## ZrSi5N8 (F-43m)
PBEsol results
bulk modulus: 269 GPa

## Pt3Ag5 (R-3m)
r2SCAN results
bulk modulus: 160 GPa

## Hg2CuTi-type Ti2FeGa
PBEsol results
bulk modulus: 162 GPa

## TlVS2O8 (C2/m)
PET-OMat-S (machine-learned potential) results
bulk modulus: 34 GPa

## Zr4Au (C2/m)
PET-OMAD-S (machine-learned potential) results
bulk modulus: 96 GPa

## LaAl2Si2 (P-3m1, no. 164)
r2SCAN results
bulk modulus: 78 GPa

## Al3S4 (C2/m, no. 12)
PBEsol results
bulk modulus: 74 GPa

## KInPo (P2_1/m, no. 11)
PET-MAD-S 1.6 (machine-learned potential) results
bulk modulus: 20 GPa

## LuFeSi (Pnma, no. 62)
r2SCAN results
bulk modulus: 135 GPa

## LuZn4 (I4/mmm)
PBEsol results
bulk modulus: 85 GPa

## Fe3Pt2PdNi6 (Pmm2, no. 25)
EAM (force field) results
bulk modulus: 168 GPa

## fluorite-type LaH2 (Fm-3m)
MACE-MPA-0 (machine-learned potential) results
bulk modulus: 74 GPa
experiment: bulk modulus 66.7 GPa (at room temperature, by high-pressure x-ray diffraction)

## W2Au (C2/m, no. 12)
PBEsol results
bulk modulus: 256 GPa

## Mg3Y4Sn (R-3m)
PET-OMAD-S (machine-learned potential) results
bulk modulus: 46 GPa

## AgZn2InSe4 (Pm)
r2SCAN results
bulk modulus: 56 GPa

## ordered In0.25Al0.75Sb0.25As0.75 (Pmm2, no. 25)
PBEsol results
bulk modulus: 63 GPa

## IrCo2 (P-3m1, no. 164)
MACE-MPA-0 (machine-learned potential) results
bulk modulus: 258 GPa

## Ni4Mn3Fe (I4/mmm, no. 139)
r2SCAN results
remark: doubtful: it relaxed to a cell whose proportions differ from the given one's by over 8%
bulk modulus: 152 GPa

## Ti6C (P-31m, no. 162)
PBEsol results
bulk modulus: 132 GPa

## W4Pd (Fmmm)
MACE-MPA-0 (machine-learned potential) results
bulk modulus: 308 GPa

## Y2CoPt (P4/mmm, no. 123), constrained to the Y2CoNi lattice
r2SCAN results
bulk modulus: 120 GPa

## PdInF6 (P-1, no. 2)
SevenNet-0 (machine-learned potential) results
bulk modulus: 24 GPa

## delta-WN
r2SCAN results
bulk modulus: 401 GPa
experiment: bulk modulus 342 GPa (powder, hydrostatic volume compression)

## NaAlSe2 (P-3m1, no. 164)
r2SCAN results
bulk modulus: 53 GPa

## Sc3Ru2Ga (P4/mmm, no. 123)
HSE06 results
bulk modulus: 124 GPa

## HfTa3Nb2Ru6 (P4mm, no. 99)
r2SCAN results
bulk modulus: 240 GPa

## Li3BrI2 (Imm2, no. 44)
PET-OMat-S (machine-learned potential) results
bulk modulus: 16 GPa

## Ti3Mo5 (Imm2, no. 44)
PBEsol results
bulk modulus: 204 GPa

## TiV2Mo (Immm, no. 71), constrained to the TiV2Cr lattice
MACE-MPA-0 (machine-learned potential) results
bulk modulus: 247 GPa

## Cu3IrCd8 (Pm-3m, no. 221)
PET-OMat-S (machine-learned potential) results
bulk modulus: 65 GPa

## Rb5RhTeO2 (P4/mmm, no. 123)
SevenNet-l3i5+D3(BJ) (machine-learned potential) results
bulk modulus: 19 GPa

## NbCo2Al3 (P4/mmm, no. 123)
r2SCAN results
bulk modulus: 179 GPa